Computed values

crystal  space group  system  theory  remark  result  lab value
LiNb$_{2}$O$_{5}$  Pnma, no. 62  using the LiV$_{2}$O$_{5}$ cell parameters  DFT (r2SCAN)  -  mean distance to the nearest neighbour 1.869 Å; mean distance from the Nb site to its first shell of neighbours 1.862 Å  -
TiMo  Cmmm, no. 65  -  DFT (r2SCAN)  -  density of states within about 0.2 eV of the Fermi level 1.111 states/eV per atom; mean Fermi velocity 4.667 10⁵ m/s; shear modulus (Hill average) 37.86 GPa; Young's modulus (Hill average) 106.3 GPa  -
YScGa$_{2}$N$_{4}$  P2/m, no. 10  using the YScAl$_{2}$N$_{4}$ cell parameters  DFT-PBE  -  calculated smallest direct gap 1.457 eV  -
MgCdBr4  -  sheet  DFT-PBEsol  -  formation energy -1.32 eV per atom  -
rhenium ditelluride (ReTe$_{2}$)  -  2D sheet, using the WTe$_{2}$ cell parameters  DFT-PBE  -  work function 3.69 eV  -
tin(II) oxide (SnO)  Pmn2$_{1}$, no. 31  uniaxially strained by +1% along [001]  PET-OMat-S+D3(BJ) (machine-learned potential)  -  energy relative to the unstrained cell 0.032 meV/atom; uniaxial stress, positive in tension 0.080 GPa  -
SnSi$_{13}$  R3, no. 146  -  PET-OMAD-S (machine-learned potential)  -  elastic constant C44 41.09 GPa; Poisson's ratio (Hill average) 0.267; Vickers hardness (empirical estimate) 6.887 GPa; longitudinal speed of sound in a polycrystal 7.221 km/s; transverse speed of sound in a polycrystal 4.070 km/s; elastic Debye temperature 489.8 K  -
GaAlAsSb  R3m  -  DFT-PBE  -  shear modulus (Hill average) 33.82 GPa; Young's modulus (Hill average) 84.08 GPa; elastic constant C11 105.8 GPa; elastic constant C12 32.10 GPa; elastic constant C13 25.59 GPa  -
TiTaN$_{2}$  P$\bar{6}$m2, no. 187  at 2 GPa  WC  -  density of states within about 0.2 eV of the Fermi level 0.425 states/eV per atom; mean Fermi velocity 3.967 10⁵ m/s  -
calcium carbodiimide (CaCN$_{2}$)  R$\bar{3}$m, no. 166  -0.5% isotropic strain within the (0001) plane  DFT-PBEsol  -  hole mass (harmonic mean over directions) 0.816 m_e; energy relative to the unstrained cell 0.320 meV/atom; mean in-plane stress, positive in tension -0.553 GPa  -
barium copper sulfide fluoride (BaCuSF)  P4/nmm, no. 129  -  WC  -  volume 18.3 Å³ per atom  -
Ba$_{2}$ZrTiO$_{6}$  P4/mmm, no. 123  -1% isotropic strain within the (100) plane  DFT-PBEsol  -  calculated band gap 2.25 eV  unstrained Ba2ZrTiO6 (alloy, Pm-3m): band gap = 3.3 eV (diffuse reflectance)
Ge3Si5  P3m1  +1.12% shear strain between [1-100] and [0001]  DFT-PBEsol  -  mean distance to the nearest neighbour 2.383 Å; shortest distance from Si to its first shell of neighbours 2.368 Å; longest distance from Si to its first shell of neighbours 2.421 Å  -
α-quartz silicon(IV) oxide  -  -  DFT (r2SCAN)  doubtful: it includes the strain energy of another functional's geometry  energy relative to the P6222 structure -7.74 meV/atom  -
LiAuGa2  Fm-3m  on the lattice of LiIrGa2  DFT (r2SCAN)  -  bulk modulus 161 GPa  -
InBi  P4/nmm  +1.2% uniaxial strain along [001]  r²SCAN+D3(BJ)  -  density of states within about 0.2 eV of the Fermi level 0.247 states/eV per atom; mean Fermi velocity 6.866 10⁵ m/s  -
Mg6S3Se2Te  Cm  -  PET-OMAD-S (machine-learned potential)  without LO-TO splitting  highest zone-center phonon frequency 350 cm⁻¹  -
aluminium (Al)  Im$\bar{3}$m, no. 229  -  RPBE  -  density of states at the Fermi level 0.410 states/eV per atom; mean Fermi velocity 16.52 10⁵ m/s  -
SrNi$_{2}$Ge$_{2}$  I4/mmm, no. 139  at 3 GPa  AM05  -  volume 16.8 Å³ per atom  -
Cd$_{3}$Hg$_{3}$Se$_{2}$Te$_{4}$  P3m1, no. 156  -  PET-MAD-S 1.6 (machine-learned potential)  -  shear modulus (Hill average) 13.07 GPa; Young's modulus (Hill average) 35.42 GPa; elastic constant C11 62.52 GPa; elastic constant C12 31.33 GPa; elastic constant C13 27.28 GPa; elastic constant C33 68.51 GPa  -
CoZnO2  P3m1  P3m1 order with 33% unlike pairs  DFT-PBEsol  -  lattice constant a 3.187 Å; lattice constant c 15.71 Å; density 5.636 g/cm³; mean distance to the nearest neighbour 1.950 Å  -
HgCdS$_{2}$  P6$_{3}$mc, no. 186  -  DFT-PBEsol  -  bulk modulus 61 GPa  -
PdCo4  I4/mmm  -  DFT-PBEsol  -  volume 11.3 Å³ per atom  -
KAgO  I4/mmm, no. 139  under +3% shear between [110] and [001]  DFT (r2SCAN)  -  mean distance to the nearest neighbour 2.261 Å; shortest distance from Ag to its first shell of neighbours 2.052 Å; longest distance from Ag to its first shell of neighbours 2.052 Å  -
Ta$_{3}$S$_{4}$  P6$_{3}$/m, no. 176  -  SevenNet-l3i5 (machine-learned potential)  -  shear modulus (Hill average) 49.08 GPa; Young's modulus (Hill average) 125.0 GPa; elastic constant C11 139.7 GPa; elastic constant C12 45.03 GPa; elastic constant C13 73.51 GPa; elastic constant C33 186.3 GPa  -
HfZr$_{2}$TiO$_{8}$  P$\bar{4}$2m, no. 111  -  DFT-PBE  -  calculated band gap 3.29 eV  -
tetragonal barium metatitanate  P4mm, no. 99  uniaxially strained by -1% along [001]  MACE-MPA-0 (machine-learned potential)  -  volume 13.4 Å³ per atom  unstrained BaTiO3 (P4mm): volume = 12.81 Å³/atom (298 K, diffraction)
Si$_{5}$Ge$_{7}$  P3, no. 143  -  PET-OMAD-S (machine-learned potential)  -  lowest optical phonon at the zone centre (negative if imaginary) 66.79 cm⁻¹  -
SnSi$_{2}$  P3m1, no. 156  -  HSEsol  -  calculated band gap 0.62 eV  -
SnPtTe$_{4}$  -  2D sheet  DFT-PBE  -  electron affinity 4.08 eV  -
InGa$_{3}$Se$_{4}$  P3m1, no. 156  -  PBE+D3(BJ)  -  volume 25.5 Å³ per atom  -
HfZrSn2O8  Cmm2  -  DFT-PBE  -  density 6.896 g/cm³; mean distance to the nearest neighbour 2.092 Å; lattice constant a 6.856 Å; lattice constant b 6.864 Å; lattice constant c 6.499 Å; mean distance from the Sn site to its 6 nearest neighbours 2.094 Å  -